Computed values

Formula; Space group; System; lab value; Method; Remark; Result
YScV2O8; I-4; -; -; r²SCAN; -; low-frequency dielectric constant 20.8
MoTi₃Ge₂; P4/mmm; -; -; mBEEF; -; calculated bandgap 0.00 eV
Al₅InP₃N₃; P3m1; -; -; PBEsol; -; average volume per atom 15.9 Å³/atom
AuAgRh₂Hf₈; I4/mmm; (110) in-plane biaxial strain of -3%; -; HSE06; -; average volume per atom 19.1 Å³/atom
Sb₄Se₃; R-3m; uniaxially strained by +2% along [1-100], zero transverse strain; -; rev-vdW-DF2; without LO-TO splitting; top zone-centre optical mode 182 cm⁻¹
TiAl2; P6/mmm; -; TiAl2 (Cmmm): volume = 16.09 Å³/atom (diffraction); HSE06; -; average volume per atom 15.8 Å³/atom
In3NAsSb; P3m1; +1% uniaxial strain along [1-100], other dimensions held; -; r²SCAN; doubtful; "electron-phonon interaction constant lambda 0.338; electron mean free path at 300 K 6.615 nm"
TaSrP₂O₈; C2/m; lattice fixed to that of SrVP₂O₈; -; PBEsol; without LO-TO splitting; top zone-centre optical mode 1194 cm⁻¹
Ga₅N₄Sb; Imm2; -; -; LDA; doubtful: it includes the strain energy of another functional's geometry; formation energy -0.43 eV/atom
ZnAg₂SiSSe₃; Cm; (100) in-plane biaxial strain of -2.4%, no out-of-plane cell relaxation; -; HSE06; without LO-TO splitting; top zone-centre optical mode 500 cm⁻¹
Ti₂CuAs₃; P-4m2; -; -; PET-OMat-S (machine-learned potential); -; wavenumber of the lowest-lying optical phonon at the Brillouin zone centre (negative if imaginary) 77.41 cm⁻¹
CdAt₂; R-3m; -; -; optB88-vdW; -; wavenumber of the lowest-lying optical phonon at the Brillouin zone centre (negative if imaginary) 36.56 cm⁻¹
Al₅NP₄; R3m; -; -; PET-OMAD-S+D3(BJ) (machine-learned potential); -; wavenumber of the lowest-lying optical phonon at the Brillouin zone centre (negative if imaginary) 66.93 cm⁻¹
TiCs₂F₄Cl₂; C2/m; at p = 1 GPa; -; PBEsol; -; average volume per atom 21.8 Å³/atom
GaRhLa₂; Amm2; -; -; PBEsol; -; "ν (Hill average) 0.416; polycrystalline longitudinal sound velocity 3.336 km/s; aggregate shear-wave velocity V_S 1.266 km/s; θ_D from the mean sound velocity 147.4 K"
PbCs₂Br₄; C2/m; (010) in-plane biaxial strain of -2%; -; PET-OMat-S (machine-learned potential); -; average volume per atom 41.4 Å³/atom
GaNi₂Co; P4/mmm; uniaxially strained by -3% along [001], zero transverse strain; -; PBEsol; -; wavenumber of the lowest-lying optical phonon at the Brillouin zone centre (negative if imaginary) 182.5 cm⁻¹
3R-TaS2; R3m; -; TaS2 (Fmm2): volume = 35.06 Å³/atom (diffraction); optPBE-vdW; -; average volume per atom 20.4 Å³/atom
K4ZnSb2; R-3m; -1% biaxial strain in the (10-10) plane; -; PET-OMAD-S+D3(BJ) (machine-learned potential); -; "E_strain 0.757 meV/atom; average of the two in-plane principal stresses (tension taken as positive) -0.334 GPa"
LuRb₃BrCl₅; P1; -; -; r²SCAN; -; average volume per atom 35.1 Å³/atom
CoCaLiH₆; F-43m; (110) in-plane biaxial strain of +2%; -; MACE-MPA-0 (machine-learned potential); -; average volume per atom 8.9 Å³/atom
TaHfMoRh; P4mm; -; -; SCAN; -; formation energy -0.52 eV/atom
Be₂Si₂P₃Bi; C2; -; -; N12; doubtful; low-frequency dielectric constant 12.8
lime (CaO); -; under uniaxial strain of -3% in the [110] direction; unstrained CaO (Fm-3m): highest zone-centre phonon = 311 cm⁻¹; rigid-ion Morse (force field); without LO-TO splitting; top zone-centre optical mode 421 cm⁻¹
MnP₂; P6/mmm; -; -; MN15-L; not the ground state; "density of states within about 0.4 eV of the Fermi energy 0.469 states/eV per atom; maximum local spin moment 4.496 Bohr magnetons"
NiCoSrBaO₆; F-43m; -; -; r²SCAN; doubtful; average volume per atom 11.5 Å³/atom
BeMgCsCl₅; P1; -; -; optPBE-vdW; doubtful: it relaxed to a cell whose proportions differ from the given one's by over 8%; formation energy -1.99 eV/atom
TiAl3-type Pt₃Ta; -; -; Pt3Ta (Pmmn): volume = 15.39 Å³/atom (diffraction); PBEsol; -; average volume per atom 15.4 Å³/atom
4H-SnS₂; -; under uniaxial strain of -2.4% in the [11-20] direction; unstrained SnS2 (CdI2 type, P-3m1): smallest direct gap = 2.88 eV (single crystal, forbidden direct transitions, optical absorption); rev-vdW-DF2; -; calculated minimum direct band gap 1.310 eV
Zn₅MgS₂Te₄; P3m1; at p = 6 GPa; -; r²SCAN; -; "lattice parameter a 4.048 angstrom; c lattice constant 20.16 angstrom; crystallographic density D_x 5.371 g/cc; mean nearest-neighbour (NN) spacing 2.443 angstrom; mean Zn-site bond distance (CN = 4) 2.487 angstrom"
LiK₅O₂Po; P4/mmm; -; -; r²SCAN; -; average volume per atom 29.4 Å³/atom
NbGaMg₄O₈; F-43m; -; -; PET-MAD-S 1.6 (machine-learned potential); -; average volume per atom 10.7 Å³/atom